Formula & Space group & measured & Method & Result \\
\hline
Y2PdSb2 & No. 115 & - & r2SCAN+rVV10 & energy of formation -1.26 eV/atom \\
La3Pt8Ga3 & No. 12 & - & r2SCAN meta-GGA & calculated band gap 0.00 eV \\
Ti4GaC3 & P63/mmc & - & r2SCAN meta-GGA & width of the hyperbolic range of photon energy 0.00 eV; chroma C* 5; lightness L* 76.6; redness a* 2; yellowness b* 5; least plasma energy over polarisations 1.63 eV \\
TiIr3Al2 & No. 12 & - & r2SCAN meta-GGA & volume 14.0 Å³/atom \\
CdNpO4 & No. 12 & - & derived from displacements and Berry phases for the dielectric response (r2SCAN) & lowest polar vibration 72 cm⁻¹ \\
LaSbS3 & P21/c & - & DD-RSH-CAM with spin-orbit coupling & calculated band gap 2.47 eV \\
CaSnO3 (calcium stannate) & No. 148 & volume = 13.29 Å³/atom (diffraction) & optB86b-vdW & volume 13.5 Å³/atom \\
cubic perovskite barium bismuthate & - & - & r2SCAN meta-GGA & root-mean-square Fermi velocity 8.10 10⁵ m/s \\